Calculated properties

With RPBE, we obtain for CoAg2Al in P3m1 (pressurized to 10 GPa) a net spin moment of 0.23 μB/atom.

With PBE+D3(BJ), we obtain for ordered W0.5Mo0.5S2 in P-6m2 a CBM effective mass of 0.55 m₀.

With SevenNet-0 (machine-learned potential), we obtain for MnPtNi6 in Fm-3m (remark: without LO-TO splitting) a top zone-centre optical mode of 276 cm-1.

With SevenNet-0 (machine-learned potential), we obtain for A15 V3Pt in Pm-3n (+1.5% biaxial strain in the (110) plane) a V/N of 14.1 Å^3/atom. In the lab, unstrained V3Pt (Pm-3n) shows a volume of 13.95 Å³/atom (diffraction).

With LDA, we obtain for YInN2 in I4/mmm (remark: doubtful: it includes the strain energy of another functional's geometry) a formation energy per atom of -1.06 eV/atom.

Calculations on Sr2MnTeO6 in I4/m with GGA-PBEsol (remark: not the ground state) yield a formation energy per atom of -2.08 eV/atom.

Calculations on LaScB2O6 in R-3 (under uniaxial strain of -0.75% in the [11-20] direction) with r²SCAN yield a strain energy per atom of 0.363 meV atom⁻¹ and a uniaxial stress (tension positive) of -1.174 GPa.

With RPBE, we obtain for MgZn4Se2Te3 in I-4m2 (on the lattice of MgCd4Se2Te3) a calculated E_g of 0.65 eV.

With GGA-PBEsol, we obtain for Ti3Se4 in C2/m (sheared by +3% between the [001] and [010] axes) a net spin moment of 0.00 μB/atom.

With PET-MAD-S 1.6+D3(BJ) (machine-learned potential), we obtain for 2H-WSSe a V/N of 19.2 Å^3/atom.

With PET-OMAD-S (machine-learned potential), we obtain for Si7C3 in R3m a V/N of 13.4 Å^3/atom.

Calculations on Pt2Ge in Pnma with PET-OMat-S (machine-learned potential) yield a V/N of 16.0 Å^3/atom.